Computed values

RPBE+D3 run on BiSbTe3 (R3m), two-dimensional crystal, 2 layers (remark: doubtful) finished: electron affinity = 3.98 eV
r2SCAN run on HfPt2Se5Te (Cm), (010) face, 5.6 Å film (remark: doubtful: it includes the strain energy of another functional's geometry) finished: specific surface energy = 0.85 J m-2
MACE-MPA-0 (machine-learned potential) run on Al2PSb (P3m1), (11-20) face, 6.1 Å film finished: specific surface energy = 0.46 J m-2
PET-OMat-S (machine-learned potential) run on Cd2Hg2SeTe3 (P3m1) finished: elastic constant C44 = 11.23 GPa, Poisson's ratio from the Hill-averaged bulk and shear moduli = 0.335, longitudinal sound speed in the polycrystalline material = 2.855 km/s, S-wave velocity of the polycrystalline material = 1.423 km/s, ΘD (elastic) = 145.2 K
PBEsol run on B2 ruthenium monoaluminide, neutral Ru vacancy (V_Ru), 32-atom cell finished: D(E) averaged from about 0.4 eV below to about 0.4 eV above EF = 0.719 states/eV per atom
PBE run on YNbN2S (P-6m2), (11-20) face, 7.3 Å film finished: electron affinity = 4.81 eV
r2SCAN run on MgIn5 (P-62m), neutral B in an interstitial position (B_i), 36-atom cell, In-rich (remark: doubtful: it includes the strain energy of another functional's geometry) finished: E_f = 1.60 eV
r²SCAN+rVV10 run on BiSbSeTe2 (P21/m) finished: electron effective mass m* = 0.10 m_e
WC run on VCoSi (Pnma), (100) face, 5.9 Å film (remark: doubtful) finished: D(E) averaged from about 0.2 eV below to about 0.2 eV above EF = 0.782 states/eV per atom
PBE run on In4P2AsSb (Cm), (010) face, 6.6 Å film finished: valence band maximum below the vacuum level = 4.96 eV
PBE run on CoNiSi4 (Fddd), neutral O in an interstitial position (O_i), 24-atom cell finished: D(E) averaged from about 0.4 eV below to about 0.4 eV above EF = 0.196 states/eV per atom
PBE run on Y2TaNbO8 (P1) finished: V/N = 12.2 Å³/atom
PBE+D3(BJ) run on BiInSe3 (P21/m), sheet, 1 layer finished: average nearest-neighbour interatomic distance = 2.772 Å, thickness d from the bottommost to the topmost atom = 6.797 Å, cell parameter a = 4.026 Å, b-axis lattice constant = 7.024 Å
PBE+D3(BJ) run on BiSb3SeTe5 (Cm), neutral Te vacancy (site 3 of 5), 30-atom cell, from the pure elements finished: E_f = 1.57 eV
PBEsol run on MgGePAs (R3m), (11-20) face, 8.0 Å film finished: specific surface energy = 0.37 J m-2
HSE06@PBE run on SiGeC2O8 (P1) finished: calculated VBM–CBM gap = 6.20 eV
r2SCAN run on rock-salt magnesium monosulfide (Fm-3m) finished: V/N = 17.5 Å³/atom; vs measured: volume = 17.61 Å³/atom (diffraction)
PBEsol run on rutile titanium(IV) oxide (P42/mnm), (100) face, 11.5 Å film finished: average nearest-neighbour interatomic distance = 1.874 Å, separation of the film's two opposite outermost atomic planes = 11.09 Å, shortest interatomic contact = 1.835 Å
PBE+D3(BJ) run on 1T-hafnium(IV) sulfide, two-dimensional crystal, 3 layers finished: electron affinity = 5.21 eV
LDA run on ilmenite-type manganese metagermanate (R-3) finished: largest single-site spin moment (m_max) = 4.240 μ_B; vs measured: ordered moment = 4.6 μB (for Mn, 4.2 K, time-of-flight neutron powder diffraction)
PET-MAD-S 1.6 (machine-learned potential) run on Ta3Pb (Pm-3n), Nb replacing Ta (Nb_Ta), 1 in 24 finished: energy of substitution = -0.23 eV
optB88-vdW run on TaGeSi (P3212), (0001) face, 11.1 Å film (remark: doubtful: it includes the strain energy of another functional's geometry) finished: specific surface energy = 2.08 J m-2
LDA run on Sn2CuO3 (P4/nmm), sheet, 1 layer finished: cleavage energy = 0.51 J m-2
TPSS run on rutile magnesium difluoride (P42/mnm), (001) face, 10.8 Å film finished: valence band maximum below the vacuum level = 7.90 eV
r2SCAN run on Ru2RhNiAl4 (Pmm2), neutral antisite Ni on the Al sublattice (Ni_Al) (next to 6 Al, 2 Rh and 6 Ru), 32-atom cell finished: average outward relaxation of the first-neighbor shell around the defect = -0.015 Å, max. displacement of host atoms = 0.036 Å
PBE run on PdPtF6 (R-3), (11-20) face, 7.9 Å film finished: electron affinity = 7.68 eV
SevenNet-l3i5 (machine-learned potential) run on Fe2PtPd (Pmmm), (110) face, 4.3 Å film finished: specific surface energy = 1.47 J m-2
HSE06@PBE run on InAlN2 (Pna21), (100) face, 5.8 Å film finished: valence band maximum below the vacuum level = 6.20 eV
HSE06@PBE run on CuPt-type InAlP2, (11-20) face, 6.0 Å film finished: electron affinity = 4.66 eV
PBEsol run on Ta3CN2 (Amm2), (010) face, 13.7 Å film finished: D(E) averaged from about 0.2 eV below to about 0.2 eV above EF = 0.376 states/eV per atom
PBEsol run on Mg2PtAg (P4/mmm) finished: incompressibility = 94 GPa
PBE+D3(BJ) run on NbOSe (P63mc), two-dimensional crystal, 1 layer (remark: doubtful) finished: work function φ = 5.25 eV